Calculated properties

HISS predicts that the Mo_Se^{0} defect (site 2 of 3) in ordered W0.5Mo0.5S0.5Se1.5 (Pmm2, No. 25) (48-atom cell) (remark: doubtful) has a calculated maximum gap around the Fermi energy of 1.530 eV, a calculated HOMO-LUMO energy gap ΔEHL of 1.530 eV, a cell spin magnetic moment of 2 μB and a maximum site-projected spin moment of 2.183 μB.
PBEsol0 predicts that Mg26SnTe27 (F-43m, No. 216) has a calculated maximum gap around the Fermi energy of 2.451 eV and a calculated HOMO-LUMO energy gap ΔEHL of 2.451 eV.
As measured, InP (P63mc) has a band gap of 1.42 eV (nanostructure, 300 K, photoluminescence). M05-2X gives the Nb_In defect in wurtzite indium phosphide (P6_3mc, No. 186) (1 in 18) (remark: doubtful: the step to a band edge, which was taken from another method's bands, may not hold here) a calculated maximum gap around the Fermi energy of 3.560 eV and a calculated HOMO-LUMO energy gap ΔEHL of 3.560 eV.
In experiments on undoped YVO4 (I41/amd), the band gap is 3.5 eV (host of activated phosphor). B3LYP predicts that the W_V defect in scheelite-type yttrium orthovanadate (1 in 4) has a calculated maximum gap around the Fermi energy of 3.103 eV, a calculated HOMO-LUMO energy gap ΔEHL of 0.000 eV, a cell spin magnetic moment of 1 μB and a maximum site-projected spin moment of 0.492 μB.
r²SCAN predicts that a 2D slab of ordered In0.25Ga0.75Se has a calculated maximum gap around the Fermi energy of 2.180 eV and a calculated HOMO-LUMO energy gap ΔEHL of 2.180 eV.
HISS gives a 2D slab of ordered ZrSe1.5Te0.5 a calculated maximum gap around the Fermi energy of 0.849 eV and a calculated HOMO-LUMO energy gap ΔEHL of 0.849 eV.
evGW0@r2SCAN gives the O_i^{0} defect in CdGa4O7 (C2/c, No. 15) (24-atom cell) a calculated maximum gap around the Fermi energy of 4.221 eV and a calculated HOMO-LUMO energy gap ΔEHL of 4.221 eV.
HSE06+D3(BJ) predicts that the Cu_Ag defect in AgSe2O5 (P-1, No. 2) (1 in 4) (remark: doubtful) has a calculated maximum gap around the Fermi energy of 1.662 eV.
rev-vdW-DF2+U+SOC gives the Ge_Au defect (site 1 of 2) in potassium tetrachloroaurate (KAuCl4) (P2_1/c, No. 14) (1 in 4) a calculated maximum gap around the Fermi energy of 2.026 eV and a calculated HOMO-LUMO energy gap ΔEHL of 0.284 eV.
r²SCAN predicts that the v_Ni^{0} defect in V2FeNiSn2 (I-42d, No. 122) (24-atom cell) has a calculated maximum gap around the Fermi energy of 0.284 eV and a calculated HOMO-LUMO energy gap ΔEHL of 0.284 eV.
Experiment gives undoped LiMgN (alloy, Fm-3m) a band gap of 3.2 eV (photoacoustic spectroscopy). r2SCAN+rVV10 gives a neutral N vacancy in LiMgN (F-43m) (48-atom cell) (remark: doubtful: the moment doesn't fit the electron count, so bands are partly filled on this k-mesh) a calculated maximum gap around the Fermi energy of 2.060 eV and a calculated HOMO-LUMO energy gap ΔEHL of 0.000 eV.
DSH predicts that FrPbF3 (Pm-3m, No. 221) has a calculated maximum gap around the Fermi energy of 5.516 eV and a calculated HOMO-LUMO energy gap ΔEHL of 5.516 eV.